Simulation summary

formula & symmetry & case & method & remark & result & experimental value \\
\hline
Ag$_{3}$Cu$_{3}$Sn$_{2}$ & Pmm2 & biaxial ε$_{∥}$ = -1.5%, (001) plane & LDA & - & average DOS within approximately ±0.2 eV of the Fermi level 0.278 states/eV per atom; ΔE vs. the undeformed cell 1.755 meV per atom; half-trace of the in-plane stress tensor (compression negative) -1.121 GPa & - \\
PbZnSeTe & R3m & - & MACE-MPA-0 (machine-learned potential) & - & average volume per atom 30.7 A^3/atom & - \\
Cs$_{2}$Sn$_{2}$Cl$_{3}$Br$_{3}$ & P$\bar{4}$m2 & uniaxial [100] strain of +2.4% & LAK & - & computed electronic band gap 1.20 eV & unstrained CsSnCl1.5Br1.5 (alloy, Pm-3m): band gap = 2.26 eV (diffuse reflectance) \\
InSbPAs & Pmm2 & - & PBE+D3(BJ) & doubtful & average DOS within approximately ±0.2 eV of the Fermi level 0.257 states/eV per atom; ⟨v$_{F}$⟩ 5.938 10⁵ m/s & - \\
TaVRu$_{2}$ & P4/mmm & -2.25% (001) biaxial strain, out-of-plane dimension fixed & r²SCAN & - & ⟨d$_{NN}$⟩ 2.578 Å; shortest Ru nearest-neighbour distance 2.509 Å; distance from ruthenium to the furthest atom in its first coordination sphere 2.936 Å & - \\
Cd$_{2}$HgZnS$_{4}$ & P3m1 & - & Stillinger-Weber (force field) & without LO-TO splitting & highest Γ-point phonon frequency 445 cm^-1 & - \\
TiGeSi$_{2}$O$_{8}$ & Imm2 & fixed SnGeSi$_{2}$O$_{8}$ cell & MS2 & - & computed lowest direct band-gap energy E$_{dir}$ 2.107 eV & - \\
HfSn$_{2}$SiO$_{8}$ & Pmmm & biaxial ε$_{∥}$ = +2%, (001) plane & HSE06@PBE & - & computed electronic band gap 3.20 eV & - \\